First-principles data

1. PtPd2NiSi4 (space group Pm): PBE mean atomic volume 14.5 Å³ per atom
2. cubic sulfur (S) (space group Pm-3m): PBE mean atomic volume 17.1 Å³ per atom [experimental value: S (Fddd): volume = 25.78 Å³/atom (diffraction)]
3. tetragonal Ba2Sb (space group I4/mmm), under +5.4% shear between [110] and [001]: PET-MAD-S 1.6 (machine-learned potential) E_strain 5.848 meV atom⁻¹, τ_shear 0.821 GPa
4. RbCoVO4 (space group Pna21): PBE+U mean atomic volume 18.1 Å³ per atom